Calculated properties

formula  symmetry  case  functional  calculated VBM–CBM gap [eV]  observed
K2Te3  Pnma  +3.6% shear strain between [010] and [001]  PW91  0.7  -
4H-silicon carbide  P63mc  -  DFT (PBEsol)  2.1  band gap 3.2 eV (4H, scanning tunnelling spectroscopy)
Nb2BiSbS4  P-3m1  +1% biaxial strain parallel to (0001)  DFT (PBEsol)  0.0  -
cubic perovskite potassium tin iodide  Pm-3m  -  B3LYP  1.5  -